First-principles data

DFT-r2SCAN predicts that GaCo₄Ti in F4̄3m, cubic (at the lattice parameters of LuCo₄Ga) (remark: doubtful) has a total magnetic moment per atom of 1.12 μB/atom.
MACE-MPA-0 (machine-learned potential) predicts that Sc₂BaO₂ in I4/mmm, tetragonal has a bulk elastic modulus of 33 GPa.
DFT-PBEsol predicts that Bi₂PbZn in I4̄2d, tetragonal (at the lattice parameters of ZnSnBi₂) has a computed energy gap of 0.00 eV.
DFT-r2SCAN gives ordered Sn₀.₃Si₀.₇ in Imm2, orthorhombic (remark: without LO-TO splitting) a highest optical phonon frequency at Γ of 466 cm^-1.
Experiment gives unstrained Cu (Fm-3m) a volume of 11.81 Å³/atom (diffraction). GFN1-xTB (tight binding) predicts that Cu in Fm3̄m, cubic (-2% strain applied along the [001] axis) has a V/N of 14.0 Å³ per atom.
BLYP gives ZnCuMg₆ in I4/mmm, tetragonal a V/N of 20.5 Å³ per atom.
optB86b-vdW gives Sn₄Fe₂Ir₂CaSr in C222, orthorhombic (remark: not the ground state) a mean density of states in a window of roughly ±0.2 eV centred on E_F of 1.081 states/eV per atom, an electron spin polarization in an energy window around E_F of -44.56 % and a maximum spin magnetic moment on a single atom of 2.334 μB.
DFT-HSE06 predicts that VNb₃TaN₅ in P3m1, trigonal (remark: doubtful: it includes the strain energy of another functional's geometry) has an E_form of -1.25 eV atom⁻¹.
PET-OMat-S (machine-learned potential) predicts that perovskite TaKO₃ (P4mm starting geometry) has a relative total energy (Pm3̄m phase taken as zero) of 0.00 meV per atom.
SevenNet-l3i5 (machine-learned potential) predicts that La2GaGe in Fm-3m (remark: without LO-TO splitting) has a highest optical phonon frequency at Γ of 113 cm^-1.
DFT-r2SCAN gives Ga₂Ag₂Te₃S in C2, monoclinic a hole effective mass (harmonic mean over directions) of 0.226 m₀ and an AgGaS₂–AgGaTe₂ mixing energy (I4̄2d endmembers as reference) of 21.62 meV per atom.
DFT-PBEsol predicts that CsBrF₆ in R3̄m, rhombohedral has a low-frequency dielectric constant of 7.4.
When SO3 (P21/c) is measured, the volume is 13.78 Å³/atom (diffraction). r²SCAN+D3(BJ) gives SO3 in P21/c a V/N of 13.0 Å³ per atom.
DFT-HSE06 predicts that Pb₃Mg₂S₅ in R3̄m, rhombohedral (-2% strain applied along the [11̄00] axis) has a computed minimum direct band gap of 1.414 eV, a strain energy of 2.072 meV per atom and a uniaxial stress (tension positive) of -1.454 GPa.
DFT-PBEsol predicts that Sn₂Zr₄CN in P3̄m1, trigonal has a C33 of 255.5 GPa, a C44 of 99.88 GPa, a polycrystalline Poisson's ratio ν (Hill average) of 0.260, a speed of sound (longitudinal, polycrystalline) of 5.829 km/s, an isotropic aggregate V_S of 3.320 km/s and a Debye temperature derived from elastic moduli of 425.4 K.
r²SCAN0+SOC predicts that Ga2Si2O7 in Fd-3m has a computed minimum direct band gap of 5.408 eV.
In experiments on Ag2Ca (Imma), the formation enthalpy is -72.31 kJ/mol (KHg2 type, solution calorimetry). DFT-r2SCAN gives Ag₂Ca in Imma, orthorhombic an E_form of -0.28 eV atom⁻¹.
MACE-MPA-0 (machine-learned potential) predicts that Bi₃Zn₄Ba₂P in C222, orthorhombic (remark: doubtful: it relaxed to a cell whose proportions differ from the given one's by over 8%) has a V/N of 26.8 Å³ per atom.
DFT (LDA) gives Ni₂CoMnTe₈ in C2/m, monoclinic (remark: not the ground state; doubtful: it includes the strain energy of another functional's geometry) a CoNiTe₄–MnNiTe₄ mixing energy (P2/m endmembers as reference) of 5.089 meV per atom.
DFT-HSE06 predicts that ZnCuRu in P4/nmm, tetragonal has a V/N of 13.1 Å³ per atom.
optB86b-vdW gives Lu3BiSb2O6 in C2/m (remark: doubtful: it includes the strain energy of another functional's geometry) an E_form of -2.55 eV atom⁻¹.
r²SCAN+rVV10 predicts that Hg₄CdSe₄Te in Imm2, orthorhombic has a computed energy gap of 0.00 eV.
DFT-PBEsol predicts that Au₄MnHf in C2/m, monoclinic ([010]–[100] shear strain: +3%) has a frequency of the lowest Γ-point optical mode (negative values denote imaginary frequencies) of 67.52 cm^-1.
DFT-HSE06 gives ZnCuPt in I4mm, tetragonal a V/N of 13.5 Å³ per atom.
DFT-HSE06 gives NiCoTiHf in Amm2, orthorhombic a frequency of the lowest Γ-point optical mode (negative values denote imaginary frequencies) of 94.81 cm^-1.
DFT-HSE06 predicts that ZnCoSr₂O₂Se₂ in P3m1, trigonal (-0.5% strain applied along the [112̄0] axis) (remark: not the ground state) has a computed energy gap of 2.64 eV.
Measurements on unstrained GaN (P63mc) find a highest zone-centre phonon of 692 cm⁻¹ (300 K, inelastic x-ray scattering). DFT-PBEsol predicts that α-GaN ([112̄0]–[11̄00] shear strain: +2.25%) (remark: without LO-TO splitting) has a highest optical phonon frequency at Γ of 678 cm^-1.
DFT-PBEsol gives Zn3HgSe2STe in Pm a V/N of 24.3 Å³ per atom.
DFT-r2SCAN predicts that Ag3NbS2TeSe in Cm (-1% biaxial strain in the (001) plane) has a strain energy of 1.072 meV per atom and a mean biaxial stress (tension positive) of -0.601 GPa.
DFT-r2SCAN gives Zn₂SnMgTe₄ in C2/m, monoclinic (at the lattice parameters of CdSnZn₂Te₄) a mean nearest-neighbour (NN) spacing of 2.940 angstrom and a mean distance d_avg of the 6 nearest atoms from the Mg site of 3.012 angstrom.
DFT (LDA) gives SnGe₅ in Imm2, orthorhombic a frequency of the lowest Γ-point optical mode (negative values denote imaginary frequencies) of 65.56 cm^-1.
r²SCAN+D3(BJ)-ATM gives Bi₂Zn₂MgCaN₆ in P1, triclinic a CaMg₃Bi₂N₆–CaZn₃Bi₂N₆ mixing energy (P1 endmembers as reference) of -1.642 meV per atom.